Simulation summary

When La2Co2Te (P63/mmc) is calculated with r2SCAN, the formation energy is -0.70 eV/atom.

When AlAgS2 (I-42d) is measured, the band gap is 3.13 eV (single crystal, room-temperature gap). When chalcopyrite AlAgS2 is calculated with HSEsol, the calculated band gap is 3.08 eV.

We ran r2SCAN on Al2PtLu (#63) and found that its formation energy is -1.06 eV/atom.

When Sr2AlUO6 (P21/c) is calculated with r2SCAN (remark: the magnetic order is undecided), the magnetic moment is 0.00 μB/atom.

When Ra2CdBi2 (Ibam) is calculated with r2SCAN+rVV10, the density is 7.77 g/cm³, the energy above competing phases is -36 meV/atom and the cohesive energy is 2.81 eV/atom.

We ran PBE on IrLaCsO6 (#149) and found that its volume is 21.5 Å³/atom.

We ran PBEsol on KNaAg2C2O6 (#8) and found that its density is 4.02 g/cm³.

Experiment gives Fe2Ba4S4I5 (I4/m) a volume of 32.34 Å³/atom (153 K, diffraction). We ran PBE on Fe2Ba4S4I5 (#87) and found that its volume is 33.1 Å³/atom.

We ran PBEsol on BaCu2O2 (I41/amd) and found that its magnetic moment is 0.00 μB/atom.

We ran r2SCAN+U on monoclinic double perovskite WCoSr2O6 and found that its bulk modulus is 149 GPa.

When Fe2K5P4 (#23) is calculated with r2SCAN, the volume is 28.5 Å³/atom.

We ran DD-r2SCANH on Al2CaSiO6 (#5) and found that its excess of the least direct gap over the band gap by DD-r2SCANH is 0.04 eV.

We ran G₀W₀@r2SCAN (with r2SCAN's spin-orbit coupling added) on Ta2BaO6 (#55) and found that its calculated least direct gap by G0W0 with spin-orbit coupling is 5.43 eV and its calculated excess of the least direct gap over the band gap by G0W0 with spin-orbit coupling is 0.66 eV.

When ReNbLa2N6 (#4) is calculated with r2SCAN+rVV10, the formation energy is -1.23 eV/atom.

We ran r2SCAN on Th2Lu2O7 (#227) and found that its density is 9.68 g/cm³, its energy above competing phases is 138 meV/atom and its cohesive energy is 7.58 eV/atom.

When NiVO5As (#15) is calculated with r2SCAN+U, the spin polarisation of a current along its best direction is 0.0 %, the largest altermagnetic splitting is 0.00 eV, the mean altermagnetic splitting is 0.000 eV and the lead of the best altermagnetic order over the best other is -10.8 meV per magnetic atom.